Calculated properties

revPBE+D3 run on chalcopyrite CuInSe2 (space group I-42d) finished: lattice constant a = 5.764 Å, lattice constant c = 11.597 Å; vs measured: a = 5.789, c = 11.612 Å (chalcopyrite, 298 K)
vdW-DF2 run on m-gallium telluride finished: lattice constant a = 18.284 Å, lattice constant b = 4.316 Å, lattice constant c = 10.995 Å, cell angle β = 104.11 degrees; vs measured: a = 17.404, b = 4.077, c = 10.456 Å (on the paper's own axes)
B3LYP run on hcp cobalt (space group No. 194) finished: lattice constant a = 2.515 Å, lattice constant c = 4.046 Å; vs measured: a = 2.507, c = 4.069 Å (hcp, 298 K)
BEEF-vdW run on sodium triborate (space group No. 14) finished: lattice constant a = 9.143 Å, lattice constant b = 11.154 Å, lattice constant c = 12.194 Å, cell angle β = 90.78 degrees
optB86b-vdW run on hexagonal lanthanum oxysulfide finished: lattice constant a = 4.039 Å, lattice constant c = 6.919 Å; vs measured: a = 4.051, c = 6.943 Å (hexagonal)
PBE run on Li2SO4·H2O (space group No. 4) finished: lattice constant a = 5.561 Å, lattice constant b = 4.912 Å, lattice constant c = 8.290 Å, cell angle β = 107.17 degrees; vs measured: a = 5.448, b = 4.834, c = 8.141 Å (single crystal, 90 K, single-crystal X-ray diffraction, on the paper's own axes)
vdW-DF2 run on scheelite-type PbWO4 (space group I41/a) finished: lattice constant a = 5.617 Å, lattice constant c = 12.488 Å; vs measured: a = 5.45, c = 12.03 Å (H0_4)
SCAN run on PtHg2 (space group P4/mmm) finished: lattice constant a = 4.736 Å, lattice constant c = 2.925 Å; vs measured: a = 4.675, c = 2.918 Å (PtHg2 type, tetragonal)
PBEsol run on rock-salt lithium chloride (space group No. 225) finished: lattice constant a = 5.064 Å; vs measured: a = 5.14 Å (rock-salt, 323 K, salt in PDMS foam, dry N2, partly dehydrated, in situ XRD)
BEEF-vdW run on karrooite (MgTi2O5) (space group Cmcm) finished: lattice constant a = 3.751 Å, lattice constant b = 9.847 Å, lattice constant c = 10.186 Å; vs measured: a = 3.745, b = 9.749, c = 9.991 Å (powder XRD, on the paper's own axes)
PBE+D3 run on uvarovite garnet Cr2Ca3Si3O12 finished: lattice constant a = 12.023 Å; vs measured: a = 11.999 Å (garnet, 299 K, X-ray diffraction)
OFR2 run on B11 AuTi finished: lattice constant a = 3.310 Å, lattice constant c = 6.038 Å; vs measured: a = 3.33 Å (TiCu type (B11), room-temperature phase)